Computed values

At the r²SCAN+rVV10 level, Y$_{2}$SBr$_{2}$ (space group R-3m) shows a mean in-plane plasma energy ħω_p of 3.11 eV.
According to DFT-r2SCAN, PdRhO$_{2}$ (palladium rhodium oxide) (space group P6$_{3}$/mmc) has an electrical resistivity at 300 K of 15 μΩ-cm. In the lab, PdRhO2 (R-3m) shows a resistivity of 10 μΩ cm (in the basal plane, 300 K, ion-beam-patterned bar).
At the r²SCAN, from the optical spectrum level, NbMoS3 (space group P21/m) shows a free-carrier plasma frequency ω$_{p}$ of 2.72 eV.
At the r²SCAN+rVV10 level, RbB$_{2}$F$_{7}$ (space group C2) shows a frequency of the softest optical mode at the Brillouin-zone center of -36 cm^-1 and a highest phonon frequency at Γ with the non-analytical term correction of 1309 cm^-1.
At the DFT-HSE06 level, RbTlTiO3 (space group Cmcm) shows a calculated E$_{g}$^dir of 4.28 eV.
According to r²SCAN+rVV10, KTlCl$_{4}$ (potassium thallium chloride) (space group I4$_{1}$/a) has a formation enthalpy of -1.4 eV per atom.
According to G0W0 with spin-orbit coupling, AcBiNb2O8 (space group C2) has a calculated energy band gap of 4.2 eV.
At the DFT-r2SCAN level, KSnGeH (space group P3m1) shows a volume per atom of 25 Å³ per atom.
At the r²SCAN+rVV10 level, CuIn$_{2}$S$_{3}$I (space group Cm) shows a volume per atom of 25 Å³ per atom.
According to DFT-r2SCAN, YCuCdP$_{2}$ (yttrium copper cadmium phosphide) (space group P3m1) has a formation enthalpy of -0.8 eV per atom.
According to r²SCAN+rVV10, for the best-conducting or the mean polarisation, ThSiI (space group P-3m1) has a lowest plasmon energy (best-conducting or mean polarization) of 15.85 eV.
According to DFT-r2SCAN, LaMgSnH (lanthanum magnesium tin hydride) (space group P-6m2) has a total magnetic moment per atom of 0.0 μ_B/atom.
According to DFT-r2SCAN, Cs2CuAuS4 (space group Amm2) has a volume per atom of 37 Å³ per atom.
At the DFT-HSE06 level, TlSe-type thallium indium disulfide (space group I4/mcm) shows a calculated E$_{g}$^dir of 1.40 eV. When TlInS2 (layered, C2/c) is measured, the smallest direct gap is 2.58 eV (10 K, absorption and reflection spectroscopy).
According to DFT-HSE06, BN (boron nitride) (space group P-6m2) has a calculated E$_{g}$^dir of 5.72 eV. In experiments on BN (hexagonal (layered), P63/mmc), the smallest direct gap is 6.42 eV (film, 300 K, photocurrent excitation spectroscopy).
At the DFT-r2SCAN level, Nd$_{2}$V$_{2}$O$_{4}$(SeO$_{3}$)$_{4}$·H$_{2}$O (space group C2/c) shows a static k value of 10.
According to DFT-HSE06, 2H-CuScO2 (space group P63/mmc) has a calculated E$_{g}$^dir of 3.77 eV, a mass density of 4.56 g/cc and a formation energy ΔE$_{cp}$ relative to the most competing phases of -14 meV/atom. Measurements on CuScO2 (3-layer polytype, R-3m) find an optical gap of 3.88 eV (powder, UV-vis absorption spectra).
According to r²SCAN+rVV10, Pt2ZrSe6 (space group P-31m) has a mass density of 7.31 g/cc, a formation energy ΔE$_{cp}$ relative to the most competing phases of 97 meV/atom and a cohesive energy of the solid of 4.55 eV per atom.
At the DFT-HSE06 level, stannite CuZn$_{2}$GaSe$_{4}$ (space group I-42m) shows a formation enthalpy of -0.8 eV per atom.
At the DFT-HSE06 level, Ba$_{2}$LuBiO$_{6}$ (barium lutetium bismuth oxide) (space group R-3) shows a total magnetic moment per atom of 0.0 μ_B/atom.
According to an independent-particle absorption spectrum (r²SCAN+rVV10, shifted to HSE06's gap), NaCuCO$_{3}$ (space group Ibca) has a refractive-index anisotropy at 589 nm of 0.160, an index of refraction at 589 nm of 1.97 and a calculated energy of the absorption threshold above the fundamental gap of 0.06 eV.
According to DFT-HSE06, NaOCN (space group R3m) has a calculated E$_{g}$^dir of 6.11 eV and a mass density of 1.86 g/cc. In experiments on it, the density is 1.937 g/cm³ (F5_1 type).
At the DFT-r2SCAN level, monazite lanthanum phosphate shows a total magnetic moment per atom of 0.0 μ_B/atom.
According to DFT-HSE06, Ca$_{3}$In$_{2}$Si$_{3}$O$_{12}$ garnet has a calculated E$_{g}$^dir of 5.67 eV.